DFT results

AgCdBS3 (space group C2221)
functional: r²SCANh
average volume per atom: 18.9 A^3/atom

LiFe₅S₈ (space group R3̄m, No. 166)
functional: DFT (r2SCAN)
average volume per atom: 17.5 A^3/atom

VF2 (space group Pa-3)
functional: r²SCAN+U+rVV10
average volume per atom: 11.2 A^3/atom
observed: VF2 (P42/mnm): volume 12.44 Å³/atom (diffraction)

DyPt₂In (space group Fm3̄m, No. 225)
functional: DFT (PBE)
average volume per atom: 19.7 A^3/atom

Cs₂CaCrF₆ (space group P4/mmm, No. 123)
functional: r²SCAN+U
average volume per atom: 17.2 A^3/atom

CsRbPt (space group Pnma, No. 62)
functional: DFT (PBE)
average volume per atom: 40.0 A^3/atom

KAlO2 (space group Pna21)
functional: DFT (r2SCAN)
average volume per atom: 14.5 A^3/atom
observed: KAlO2 (Pbca): volume 14.35 Å³/atom (diffraction)

Zn₄N₂IBr (space group P2₁, No. 4)
functional: DFT (PBE)
average volume per atom: 19.7 A^3/atom

CuSO₄ (space group P2₁/m, No. 11)
functional: DFT (r2SCAN)
average volume per atom: 11.2 A^3/atom
observed: CuSO4 (Pnma): volume 11.36 Å³/atom (diffraction)

LaRu₂As₂ (space group I4/mmm, No. 139)
functional: r²SCAN+rVV10
average volume per atom: 18.8 A^3/atom

K₂BaGeS₄ (space group Cmc2₁, No. 36)
functional: DFT (PBE)
average volume per atom: 28.6 A^3/atom

RbTlBr3 (space group P21/m)
functional: r²SCAN+rVV10
average volume per atom: 32.8 A^3/atom